Computed values

Measurements on unstrained ZrC (Fm-3m) find a zone-centre TO phonon of 13 THz (zone-centre optical mode, TO and LO not distinguished). r2SCAN predicts that cubic zirconium carbide (+1.5% biaxial strain in the (001) plane) (remark: without LO-TO splitting) has a highest optical phonon frequency at Γ of 427 cm-1.

As measured, Li2S (Fm-3m) has a highest zone-centre phonon of 373 cm⁻¹ (powder, Raman spectroscopy). PBEsol predicts that antifluorite lithium sulfide [Fm-3m] (remark: without LO-TO splitting) has a highest optical phonon frequency at Γ of 385 cm-1.

PET-MAD-S 1.6 (machine-learned potential) predicts that LiPGeO4 [I-4] (remark: without LO-TO splitting) has a highest optical phonon frequency at Γ of 965 cm-1.

Measurements on unstrained LuH2 (Fm-3m) find a highest zone-centre phonon of 1200 cm⁻¹ (powder, Raman spectroscopy). LDA predicts that fluorite-type LuH2 [Fm-3m] (+2.25% biaxial strain in the (001) plane) (remark: without LO-TO splitting) has a highest optical phonon frequency at Γ of 1203 cm-1.

In experiments on unstrained AlAs (zinc blende, F-43m), the highest zone-centre phonon is 363 cm⁻¹ (Raman). PBE gives zinc blende aluminum arsenide (+4.5% uniaxial strain along [001], other dimensions held) (remark: without LO-TO splitting) a highest optical phonon frequency at Γ of 330 cm-1.

When Sn (diamond cubic (alpha-Sn), Fd-3m) is measured, the highest zone-centre phonon is 198 cm⁻¹ (film, 300 K, Raman spectroscopy). PET-OMat-S (machine-learned potential) gives alpha-tin (remark: without LO-TO splitting) a highest optical phonon frequency at Γ of 178 cm-1.

PET-MAD-S 1.6 (machine-learned potential) gives hexagonal hafnium diboride (at 5 GPa) (remark: without LO-TO splitting) a highest optical phonon frequency at Γ of 800 cm-1.

PBEsol gives TaSi3C4 [P3m1] (remark: without LO-TO splitting) a highest optical phonon frequency at Γ of 836 cm-1.